Calculated properties

According to HSE06, orthorhombic lanthanum lutetium oxide has a calculated band gap of 6.40 eV. Experiment gives LaLuO3 (Pnma) an optical gap of 5.6 eV (at an unstated temperature, on a single crystal).
According to HSE06+D3(BJ), C24H12Cl6 (space group P-1) has a calculated band gap of 2.11 eV.
According to GW (G0W0 from HSE06), CdGeI4 (space group C2/m) has a calculated band gap of 3.24 eV.
According to HSE06, Pd2CoTi2Si4 (space group P-3m1) (+1.6% uniaxial strain along [11-20]) has a calculated band gap of 0.00 eV.
At the LDA level, B20 nickel monosilicide (space group P213) (+3% shear strain between [001] and [110]) shows a calculated band gap of 0.00 eV. Experimentally, unstrained NiSi (Pnma) has a band gap of 0 eV (metallic, no gap).
According to r²SCAN, Mg2BaP2O8 (space group P-3) (-3% biaxial strain in the (0001) plane) has a calculated band gap of 5.63 eV.
According to HSE06, AgTiHf (space group P4/mmm) has a calculated band gap of 0.00 eV.
According to optB88-vdW, TiZr2Ru4Ge2Si2 (space group Immm) has a calculated band gap of 0.00 eV.
According to HSE06+D3(BJ), NbNO2F6 (space group C2/m) has a calculated band gap of 5.96 eV.
At the r²SCAN level, Zn4Sn4SeSTe6 (space group P-1) shows a calculated band gap of 0.00 eV.
At the AM05 level, ScPdSn (space group P-62m) shows a calculated band gap of 0.00 eV.
According to HSE06, TlRbLa2O4 (space group P-6m2) (on the lattice of CsRbLa2O4) has a calculated band gap of 2.96 eV.
According to HSEsol, CuMn4Hf5 (space group P4/mmm) (-1.2% uniaxial strain along [110]) has a calculated band gap of 0.00 eV.
According to HSE06, terbium monotelluride (TbTe) (space group Fm-3m) (-2% biaxial strain in the (110) plane) has a calculated band gap of 0.00 eV.
At the HSE06+D3 level, GaCl3 (space group P-1) shows a calculated band gap of 5.80 eV.
According to LDA, Ti2YN3 (space group I4/mmm) (+2% biaxial strain in the (001) plane, other dimensions held) has a calculated band gap of 0.00 eV.